trigonal In2N3Zn2 [#164] was studied in r²SCAN, where its shear modulus μ equals 35 GPa and its modulus of elasticity equals 96 GPa.
Within r²SCAN, monoclinic PbRaS2 [#14] is found to have a shear modulus μ of 12 GPa and a modulus of elasticity of 31 GPa.
trigonal Ba2C12CsLaPt2Zn2 [#164] was studied in r²SCAN, where its shear modulus μ equals 44 GPa and its modulus of elasticity equals 115 GPa.
Cs4Sb4TeS7 [P-1] was studied in r²SCAN+rVV10, where its shear modulus μ equals 9 GPa and its modulus of elasticity equals 24 GPa.
orthorhombic P2Zn [#33] was studied in r²SCAN, where its shear modulus μ equals 48 GPa and its modulus of elasticity equals 118 GPa. As measured, P2Zn (P41212) has a shear modulus of 39.3 GPa (single crystal, ultrasonic velocities).
Within r²SCAN+rVV10, orthorhombic As3BiO6 [#19] is found to have a shear modulus μ of 18 GPa and a modulus of elasticity of 46 GPa.
tetragonal Be2GeTe4 [#112] was studied in r²SCAN+rVV10, where its shear modulus μ equals 28 GPa and its modulus of elasticity equals 70 GPa.
Within r²SCAN, monoclinic Er4OsRu [#15] is found to have a shear modulus μ of 29 GPa and a modulus of elasticity of 76 GPa.
Within r²SCAN, orthorhombic Li3PSe4 [#31] is found to have a shear modulus μ of 11 GPa and a modulus of elasticity of 30 GPa.
Within r²SCAN+rVV10, CsHf8N10 [R-3m] is found to have a shear modulus μ of 53 GPa and a modulus of elasticity of 140 GPa.
hexagonal AsSSc2 [#194] was studied in PBEsol, where its shear modulus μ equals 63 GPa and its modulus of elasticity equals 156 GPa.
Within r²SCAN, BaRu4Sb12 [Im-3] is found to have a shear modulus μ of 57 GPa and a modulus of elasticity of 143 GPa.
Within r²SCAN, orthorhombic BCoCr [#62] is found to have a shear modulus μ of 155 GPa and a modulus of elasticity of 377 GPa.
rossite (CaV2O6·4H2O) was studied in r²SCAN, where its shear modulus μ equals 18 GPa and its modulus of elasticity equals 47 GPa.
Within r²SCAN, beta-Ga2O3 [#12] is found to have a shear modulus μ of 80 GPa and a modulus of elasticity of 208 GPa. Experiment gives Ga2O3 (C2/m) a shear modulus of 88 GPa (β, Voigt average from measured single-crystal stiffnesses) and a Young's modulus of 228 GPa (β, 298 K, Voigt average of measured single-crystal stiffnesses).
hexagonal YZn2 [#191] was studied in r²SCAN, where its shear modulus μ equals 48 GPa and its modulus of elasticity equals 118 GPa.
tetragonal CaGa4MgTe8 [#81] was studied in r²SCAN, where its shear modulus μ equals 10 GPa and its modulus of elasticity equals 27 GPa.
hexagonal InNiTb [#189] was studied in r²SCAN, where its shear modulus μ equals 30 GPa and its modulus of elasticity equals 82 GPa.
Within r²SCAN+rVV10, B4 MgS is found to have a shear modulus μ of 20 GPa and a modulus of elasticity of 55 GPa.
Within r²SCAN+D4, tetragonal Au2Bi3La5Sb2 [#139] is found to have a shear modulus μ of 25 GPa and a modulus of elasticity of 65 GPa.
tetragonal In2O6W [#136] was studied in LDA, where its shear modulus μ equals 74 GPa and its modulus of elasticity equals 199 GPa.
Within r²SCAN, cubic NiSb4Sc4 [#215] is found to have a shear modulus μ of 40 GPa and a modulus of elasticity of 102 GPa.
ZnSnF6 [R-3] was studied in r²SCAN+rVV10, where its shear modulus μ equals 30 GPa and its modulus of elasticity equals 71 GPa.
Within r²SCAN, rhombohedral CuLuO2 [#166] is found to have a shear modulus μ of 40 GPa and a modulus of elasticity of 108 GPa.
Within r²SCAN, triclinic Ag8O27Ru8 [#2] is found to have a shear modulus μ of 28 GPa and a modulus of elasticity of 75 GPa.
L10 CdPt was studied in r²SCAN, where its shear modulus μ equals 54 GPa and its modulus of elasticity equals 145 GPa.
monoclinic Pd3Zn23 [#6] was studied in r²SCAN, where its shear modulus μ equals 47 GPa and its modulus of elasticity equals 124 GPa.
Ra4Nb6O13 [I4/mmm] was studied in r²SCAN, where its shear modulus μ equals 78 GPa and its modulus of elasticity equals 198 GPa.
rhombohedral C2HfHg2Ti2 [#166] was studied in r²SCAN, where its shear modulus μ equals 61 GPa and its modulus of elasticity equals 159 GPa.
Within r²SCAN, orthorhombic O4PoSiY2 [#57] is found to have a shear modulus μ of 54 GPa and a modulus of elasticity of 140 GPa.
Within PBEsol, tetragonal La3PRu2Zn2 [#139] is found to have a shear modulus μ of 33 GPa and a modulus of elasticity of 87 GPa.
trigonal C12KNb24O8 [#164] was studied in r²SCAN, where its shear modulus μ equals 53 GPa and its modulus of elasticity equals 136 GPa.